Simulation summary

HgLu2F8 (C2/m) / DFT-r2SCAN / formation energy from the elements -3.58 eV atom⁻¹
Re3SiAs6 (Fmm2) / DFT-HSE06 / calculated direct gap Eg^dir 1.06 eV
Mn2Sr5O9 (Imm2) / r²SCAN+U / volume 13.9 Å^3/atom
Fe3P2O8 (P2_1/c) / DFT-HSE06 / calculated direct gap Eg^dir 3.74 eV / ρ_calc 3.50 g/cm3 [experimental value: density 3.94 g/cm³ (sarcopside, calculated from X-ray cell)]
MnO3H3 (P3) / r²SCAN+rVV10 / highest magnetic moment on any atom 3.80 μ_B / μ0M 0.91 T / abs((N_↑ − N_↓)/(N_↑ + N_↓)) at EF 100 % / FM stabilisation energy against the most favourable competing order 41 meV per magnetic atom
Mn2As2O7 (P-31m) / r²SCAN+U / volume 14.6 Å^3/atom [experimental value: Mn2As2O7 (C2/m): volume 12.57 Å³/atom (295 K, diffraction)]
wurtzite-derived orthorhombic SnZnN2 (Pna2_1) / DFT-r2SCAN / net magnetization 0.00 Bohr magnetons per atom
RbAs2F7 (C2/m) / DFT-r2SCAN / net magnetization 0.00 Bohr magnetons per atom
Sb2C6AsF9 (Pm) / r²SCAN+rVV10 / incompressibility 50 GPa
Sr4Fe3ZrO12 (P4/mbm) / PBEsol+DMFT at 600 K, paramagnetic / largest unscreened (instantaneous) local moment along one axis within DMFT 4.05 μ_B / largest PM-state long-lived site magnetic moment along one axis calculated with DMFT 3.9 μ_B / PM-phase electronic gap within DMFT 0.0 eV
YLi5NaSb3 (P6_3mc) / DFT-HSE06 / calculated energy gap 0.72 eV
VRb3S4 (I-43m) / DFT-PBE / calculated energy gap 1.62 eV
Re2CaO6 (P2_1/c) / DFT-r2SCAN / ρ_calc 7.94 g/cm3 / cohesive energy Ec 5.88 eV atom⁻¹ / density of states at the Fermi level 0.19 per eV per atom
RbBF4 (I-42m) / DFT-HSE06 / calculated energy gap 9.79 eV
CrMn2O4 spinel (Fd-3m) / DFT-r2SCAN / highest magnetic moment on any atom 4.04 μ_B / μ0M 0.00 T [experimental value: CrMn2O4 (spinel): saturation moment per atom 0.154 μB]
wurtzite LiF (P63mc) / DFT-r2SCAN / formation energy from the elements -3.14 eV atom⁻¹ [experimental value: LiF (Fm-3m): formation enthalpy -616 kJ/mol, or -3.192 eV/atom (298 K)]
Co6Fe4Mn5Si5 (I-4) / DFT-r2SCAN / formation energy from the elements -0.34 eV atom⁻¹
Na2SO4 (I-4) / DFT-PBE / incompressibility 26 GPa [experimental value: Na2SO4 (thenardite, Fddd): bulk modulus 43.4 GPa (single crystal, 298 K, adiabatic)]
antifluorite PtK2Cl6 (Fm-3m) / DFT-r2SCAN / net magnetization 0.00 Bohr magnetons per atom
BiInCs2 (I4_1cd) / DFT-HSE06 / calculated energy gap 0.81 eV
Co2Fe4Mn (R-3m) / DFT-r2SCAN / highest magnetic moment on any atom 3.29 μ_B / μ0M 2.49 T / abs((N_↑ − N_↓)/(N_↑ + N_↓)) at EF 52 % / FM stabilisation energy against the most favourable competing order 128.1 meV per magnetic atom
PdPbF6 (R-3) / DFT-r2SCAN / ρ_calc 5.98 g/cm3 / formation energy with respect to competing phases 95 meV atom⁻¹ / cohesive energy Ec 3.36 eV atom⁻¹
Ga5CoEu (P4/mmm) / DFT-r2SCAN / net magnetization 0.00 Bohr magnetons per atom
BeP2O6 (P4_32_12) / r²SCAN+rVV10 / formation energy from the elements -2.52 eV atom⁻¹